Calculations on HfTiCN in R3m, #160 with DFT (PBEsol) yield a mean atomic volume of 10.8 Å3/atom.
With PBEsol+D3, we obtain for the (001) face of rutile-type silicon(IV) oxide (t_film = 9.4 Å) an electron affinity (EA) of 4.16 eV. When SiO2 (amorphous) is measured, the electron affinity is 0.9 eV (298 K).
With DFT (PBEsol), we obtain for Al2In5P7 in R3m, #160 a unit cell dimension a of 4.072 Å and a c of 69.88 Å.
Calculations on the (0001) surface of β-Si3N4 in P63/m (5.8 Å film) with DFT (LDA) yield a surface formation energy of 3.17 J/m2. Experimentally, Si3N4 (phase not stated) has a mean surface energy of 1.8 J/m² (clean powder surface).
Calculations on the (11-20) surface of LiSbO3 in R-3 (7.8 Å film) with r2SCAN+D3(BJ) yield an electron affinity (EA) of 4.96 eV.
Calculations on the (010) face of SnIn4 in C2/m, #12 (t_film = 3.6 Å) with DFT (PBE) yield a surface formation energy of 0.39 J/m2.
Calculations on the (111) face of AuCo3 in Pm-3m, #221 (t_film = 4.2 Å) with DFT (PBEsol) yield a workfunction of 5.22 eV.
Calculations on the (110) surface of SnS2 in I-42d (9.7 Å film) with MS2 yield an E_vac − E_VBM of 6.74 eV. In experiments on SnS2 (P-3m1), the ionisation energy is 6.44 eV (single crystal, 300 K, slight surface contamination, possible band bending, XPS).
Calculations on the neutral oxygen interstitial in GaCu2BSe4 in I-4, #82 (32-atom supercell) with DFT (PBEsol) yield a maximum host-atom displacement of 0.746 Å.
With DFT (PBEsol), we obtain for the (11-20) surface of Ti2InC in P63/mmc (7.8 Å film) an electronic DOS in a window of about ±0.2 eV centered on the Fermi energy of 0.858 states/eV per atom.
Calculations on the (11-20) face of Al2CTe in R3m, #160 (t_film = 7.3 Å) with WC yield an E_vac − E_VBM of 4.54 eV.
With DFT (LDA), we obtain for the (010) face of ordered NiGe0.5Si0.5 in Pmc21, #26 (t_film = 11.2 Å) a computed band gap of 0.00 eV.
Calculations on the (110) face of Al2NiCo in P4/mmm, #123 (t_film = 8.0 Å) with DFT (PBE) yield an electronic DOS in a window of about ±0.2 eV centered on the Fermi energy of 0.623 states/eV per atom.
Calculations on a sheet of Sn2BiNbO6 in R3 (2 layers) with rev-vdW-DF2 yield a computed band gap of 1.98 eV.
Calculations on a neutral titanium-site vacancy (next to 3 C and 3 N) in Ti4CN3 in R-3m, #166 (32-atom supercell) with optB88-vdW yield an electronic DOS in a window of about ±0.4 eV centered on the Fermi energy of 0.319 states/eV per atom.
Calculations on a (0001) film of Cu3Sn (about 8 Å thick, with Rh for the outermost Sn) with DFT (PBEsol) yield an average nearest-neighbor distance ⟨dNN⟩ of 2.569 Å, a geometric thickness (center to center of the outermost atoms) of 6.310 Å and a shortest interatomic distance between a substituted site and the remainder of the film of 2.562 Å.
Calculations on the (110) face of CoMnTi2 in P4/mmm, #123 (t_film = 6.3 Å) with DFT (PBE) yield a workfunction of 4.34 eV.
Calculations on TiNbSi4 in F222 with DFT (PBE) yield a mean atomic volume of 14.5 Å3/atom.
Calculations on Na9Cd2Ag16 in Cmmm (close pair) with PET-MAD-S 1.6 (machine-learned potential) yield an E_int of the pair (< 0 for attraction) of 0.041 eV.
Calculations on NbTaLi2O6 in R3, #146 with BLYP yield a computed band gap of 3.57 eV.
Calculations on the (11-20) surface of CuPt-ordered InAlP2 in R3m (8.0 Å film) with PBE0@PBE yield a computed band gap of 2.76 eV. In experiments on Al0.5In0.5P (alloy, F-43m), the smallest direct gap is 2.69 eV (film, 5 K).
Calculations on the (110) face of GaRhLi2 in F-43m, #216 (t_film = 4.2 Å) with DFT (PBEsol) yield a surface formation energy of 0.99 J/m2.
With MACE-MPA-0+D3(BJ) (machine-learned potential), we obtain for a neutral oxygen-site vacancy in cubic barium metatitanate (40-atom supercell, elemental reference states) a formation enthalpy of 4.94 eV.
With DFT (PBEsol), we obtain for a (010)-cut slab of MnCrAs2 (roughly 12 angstroms thick, using the ordered phase's crystallographic axes, outermost chromium atoms replaced by iron) an electronic DOS in a window of about ±0.2 eV centered on the Fermi energy of 0.710 states/eV per atom and a DOS spin polarization near EF of -15.79 %.
With DFT (LDA), we obtain for a neutral antimony-on-phosphorus antisite in ordered GaP0.5Sb0.5 in R3m, #160 (28-atom supercell, elemental reference states) (remark: doubtful: it includes the strain energy of another functional's geometry) a formation enthalpy of -0.07 eV.
Calculations on a neutral titanium-on-hafnium antisite in ordered Hf0.5Ti0.5Se2 in P-3m1, #164 (24-atom supercell) with PBE+D3(BJ) yield an average outward displacement of the defect's nearest neighbors of -0.070 Å and a maximum host-atom displacement of 0.070 Å.
Calculations on Ti2CO2 in I-4m2 with DFT (PBEsol) yield a mean atomic volume of 12.5 Å3/atom.
Calculations on SnIn3 in Cmmm, #65 with DFT (PBE) yield a mean atomic volume of 27.6 Å3/atom.
Calculations on Pb substituting for Ga in a sheet of GaSe (under +2% of biaxial strain in its plane, 1 in 18) with hybrid DFT (HSE06) yield an electron affinity (EA) of 4.23 eV.
Calculations on cobalt at the iron position (site 2 of 2) in mikasaite (Fe2S3O12) (site fraction 1/4) with DFT (PBE) (remark: doubtful: it includes the strain energy of another functional's geometry) yield a substitution energy E_sub of 1.59 eV.
With DFT (PBEsol), we obtain for the (11-20) surface of Mg4SiGe in R-3m (4.5 Å film) an E_vac − E_VBM of 3.80 eV.
With SevenNet-0 (machine-learned potential), we obtain for ScIn3O6 in R3 a Hill shear modulus of 56.48 GPa, a Young's modulus E in the Hill approximation of 151.2 GPa, a second-order elastic constant C11 of 253.7 GPa, a second-order elastic constant C12 of 139.4 GPa, a second-order elastic constant C13 of 109.6 GPa and a second-order elastic constant C33 of 197.0 GPa.